With GFN1-xTB (tight binding), we obtain for cubic dititanium carbide (Ti₂C) [#227] (-3% equibiaxial strain in (001)) a ΔE vs. the undeformed cell of 23.31 meV per atom and a half-trace of the in-plane stress tensor (compression negative) of -10.53 GPa.
With r2SCAN0+D4, we obtain for tetragonal Al₂LuLaO₆ [#121] (ε = +2% along [110], all other strain components zero) a computed VBM–CBM gap of 6.48 eV.
Calculations on tetragonal Al₂CoIr [#123] with GGA-PBEsol yield an atomic volume of 12.3 A^3/atom.
When Ba2YNbO6 (Fm-3m) is measured, the highest zone-centre phonon is 806 cm⁻¹ (powder, Raman). With PET-OMAD-S (machine-learned potential), we obtain for cubic barium yttrium niobate (Ba₂YNbO₆) [#225] (remark: without LO-TO splitting) a highest-frequency Γ mode without LO–TO splitting of 788 cm⁻¹.